First-principles data

Compound & Space group & Case & Theory & Remark & Result & expt. \\
\hline
ZrTaTe4 & P-3m1 & +0.75% uniaxial strain along [11-20] & LDA & - & D(E) averaged from about 0.2 eV below to about 0.2 eV above E$_F$ 0.544 states/eV per atom; energy relative to the unstrained structure 0.358 meV/atom; σ (uniaxial, tension positive) 0.668 GPa & - \\
FeCo2Ni & P-6m2 & - & PET-OMat-S (machine-learned potential) & - & volume 10.8 Å3/atom & - \\
NbRuSr$_2$O$_6$ & P4/mmm & - & SCAN & - & total magnetic moment per atom 0.12 μ_B/atom & - \\
Hf2ZrTiO8 & Pm & +3% biaxial strain in the (010) plane & GGA-PBEsol & doubtful & energy relative to the unstrained structure 20.14 meV/atom & - \\
Al3As2Sb & P3m1 & on the lattice of Al3P2Sb & HSEsol & - & calculated bandgap 1.06 eV & - \\
Zn2InSc3O8 & R-3m & - & r²SCAN & doubtful & E$_{form}$ -2.84 eV/atom & - \\
ordered Mg$_{0.5}$Zn$_{0.5}$O & Cm & (001) biaxial strain, ε = +3% & GGA-PBEsol & - & orientationally averaged effective hole mass (harmonic average) 0.817 m_e; energy relative to the unstrained structure 11.16 meV/atom; average in-plane normal stress (+ tensile, − compressive) 5.044 GPa & - \\
W$_2$Hf$_2$C$_3$ & R-3m & [0001] axis strained uniaxially by +1.5% & PET-OMat-S (machine-learned potential) & - & energy relative to the unstrained structure 2.566 meV/atom; σ (uniaxial, tension positive) 4.407 GPa & - \\
Ta$_2$Ti$_3$ & P3m1 & - & PET-OMAD-S (machine-learned potential) & without LO-TO splitting & highest Γ-point phonon frequency 244 cm⁻¹ & - \\
HfO$_{6}$SnZn$_{2}$ & R3, rhombohedral & under biaxial strain of +2% in the (0001) plane, other dimensions fixed & GGA-PBE & doubtful: the cells may differ in a second way, such as a distortion that only some of them made, so their differences needn't come from the stated change & calculated direct gap E$_g$,dir 2.375 eV & - \\
CrZrN$_2$ & P-6 & - & GGA-PBEsol & doubtful & volumetric mass density 6.822 g/cm3; nearest-neighbor distance averaged over all atoms 2.027 Å; cell length a 5.081 Å; lattice parameter c 5.594 Å; ⟨d$_{NN}$⟩ (Cr site, 6-fold coordination) 2.039 Å & - \\
Y$_2$OSeTe & R3m & with the lattice vectors of Bi$_2$OSeTe & GGA-PBE & - & calculated direct gap E$_g$,dir 1.253 eV & - \\
Sc$_2$ZnO$_4$ & Fd-3m & (001) biaxial strain, ε = -1% & GGA-PBE & - & calculated direct gap E$_g$,dir 3.074 eV & - \\
NaMg14Nb & P-6m2 & - & WC & - & D(E) averaged from about 0.4 eV below to about 0.4 eV above E$_F$ 0.544 states/eV per atom & - \\
ZnCdSSe & Pmm2 & (100) biaxial strain, ε = +1.5% & r²SCAN & - & calculated bandgap 1.30 eV & Cd0.5Zn0.5S0.5Se0.5 (wurtzite, P63mc): band gap = 2.45 eV (film, 300 K, optical transmission) \\
TaYO$_4$ & P2$_1$ & (001) biaxial strain, ε = -1% & GGA-PBEsol & - & longest center-to-vertex distance in the Ta coordination polyhedron 2.126 Å; strain perpendicular to the (001) plane 0.965 % & - \\